Tersoff (force field) predicts that high tridymite (silica) has a volume per atom of 18.2 Å³/atom. When SiO2 (P63/mmc) is measured, the volume is 15.23 Å³/atom (diffraction).

PBE+D3(BJ) predicts that MoReS4 [C2/m] (-2% uniaxial strain along [001]) has a volume per atom of 16.8 Å³/atom.